First-principles data

Q: What does r2SCAN give for Be2CdSe3 (Cc, no. 9)?
A: The ΔHf is -0.84 eV atom⁻¹.

As measured, SrCN2 (R-3m) has a volume of 17.12 Å³/atom (293 K, diffraction).
Q: What does r2SCAN give for beta-SrCN2 (R-3m)?
A: The V/N is 17.2 Å^3/atom.

Task: estimate the AM05 result for CoMn7 (Fm-3m, no. 225) (remark: doubtful: it includes the strain energy of another functional's geometry).
Answer: ΔHf -0.01 eV atom⁻¹

Task: estimate the r2SCAN result for Ta3WCo2 (Fmm2).
Answer: density of electronic states g(E) within roughly 0.2 eV on either side of the Fermi level 0.816 states/eV per atom